First-principles data

r2SCAN+D3(BJ) run on 4H-NbSe2 [P-6m2], sheet, 4 layers finished: work function Φ = 5.75 eV [observed: NbSe2 (P63/mmc): work function = 5.9 eV]
PBE run on CuCrS₂ (112̄0) surface [R3m, rhombohedral], 3.5-Å-thick slab finished: work function Φ = 4.84 eV
PBEsol run on NiAl5 [P2/m], (001) surface, 6.5 Å film finished: work function Φ = 4.15 eV
PBE+D3(BJ) run on Hf₂Te₃S₃ [Pm, monoclinic], ultrathin sheet, 1-layer-thick film (remark: doubtful) finished: work function Φ = 4.71 eV